Compound & Space group & System & Functional & Result & experimental value \\
\hline
ScGa3Al3N7 & Cm & -4.5% uniaxial strain along [010] & DFT-r2SCAN & atomic volume 11.1 Å³ per atom & - \\
triclinic C$_{14}$H$_{12}$O$_8$S$_4$ & P-1 & -0.5% strain applied along the [001] axis & r²SCAN+D4 & atomic volume 11.1 Å³ per atom & unstrained C14H12O8S4 (P-1): volume 11.43 Å³/atom (100 K, diffraction) \\
Co5CuAl4 & P4/mmm & at 5 GPa & vdW-DF2 & density of electronic states g(E) within roughly 0.2 eV on either side of the Fermi level 0.637 states/eV per atom; maximum atom-resolved spin moment 0.000 μ_B & - \\
trigonal As$_2$Sc$_3$Te & P-3m1 & - & PET-MAD-S 1.6 (machine-learned potential) & Hill-averaged shear modulus G$_H$ 49.39 GPa; polycrystalline Young's modulus (Hill) 121.8 GPa; elastic constant C$_{11}$ 140.9 GPa; elastic constant C$_{12}$ 38.54 GPa; elastic constant C$_{13}$ 49.33 GPa; elastic constant C$_{33}$ 126.8 GPa & - \\
monoclinic AuBr$_2$ClK$_2$Rb$_2$ & P2/m & - & revPBE0 & calculated min. direct gap 4.577 eV & - \\
trigonal ordered WPbS$_{2.5}$Se$_{1.5}$ & P3m1 & under 2 GPa & MGGAC & density of electronic states g(E) within roughly 0.4 eV on either side of the Fermi level 0.365 states/eV per atom & - \\
orthorhombic ordered Hf$_{0.5}$Ti$_{0.5}$TaSi$_2$ & Pmmm & - & RPA@r²SCAN & formation energy from the elements -0.30 eV atom⁻¹ & - \\
Y6WO12 & R-3 & - & TASK & calculated band gap 4.06 eV & - \\